Computed values

With RPBE, we obtain for the (111) facet of L12 TiZn3 a RPBE adsorption energy of H of -0.22 eV, an energy of adsorption of OH (GGA-RPBE) of -1.21 eV and a RPBE adsorption energy of H relative to that of OH of 0.98 eV.

Calculations on tetragonal Ni2Si (#139) with DFT (r2SCAN) yield a mean atomic volume of 12 Å³/atom. Measurements on Ni2Si (P63/mmc) find a volume of 10.51 Å³/atom (diffraction).

With DFT (r2SCAN), we obtain for orthorhombic TlP5 (#26) a mean atomic volume of 24 Å³/atom. Measurements on it find a volume of 22.60 Å³/atom (diffraction).

With PBE0, we obtain for tetragonal CaPdF4 (#140) a mean atomic volume of 14 Å³/atom.